Within DFT-PBEsol, γ′-trinickel aluminide is found to have a density of states within about 0.4 eV of the Fermi level of 0.951 states/eV per atom, a spin polarisation near the Fermi level of -24.49 % and a largest spin moment on one atom of 0.252 μB. In the lab, it shows an ordered moment of 0.075 μB (cubic Cu3Au type (L1_2), for Ni, magnetisation).